First-principles data

With r2SCAN, we obtain for the GaAuLi2(1 1 0) surface (space group No. 216) (8.7 Å thin film) a WF of 3.94 eV.
Calculations on a (110) surface slab of ZnCuAgPt (thickness ≈ 9 Å, indices referred to the ordered cell, Pd substituted for the outermost Ag) with PBEsol yield a WF of 5.01 eV.
Calculations on a (100) film of Y2AlSnGe2 (about 10 Å thick (on the ordered crystal's own axes), with La for the outermost Y) with PBE yield a WF of 2.49 eV.
Calculations on the (10-11) surface of Mg3Cd (space group P63/mmc) (11.0 Å film) with PBEsol yield a WF of 3.84 eV.
With r2SCAN+SOC, we obtain for the (110) surface of TaC (space group F-43m) (5.1 Å film) a WF of 3.99 eV. Measurements on TaC (Fm-3m) find a work function of 4.38 eV.
With PBE, we obtain for the Ni(1 1 1) surface (8.1 Å thin film) a WF of 5.06 eV. Experimentally, it has a work function of 5.22 eV (fcc, single crystal, (111) face, thermionic emission).
Calculations on the tetragonal rutile VO2(1 0 0) surface (4.5 Å thin film) with vdW-DF2 yield a WF of 5.68 eV. As measured, VO2 (P21/c) has a work function of 4.81 eV.
With PBE+D3(BJ), we obtain for the LaSr(11-20) surface (space group No. 187) (11.6 Å thin film) a WF of 2.54 eV.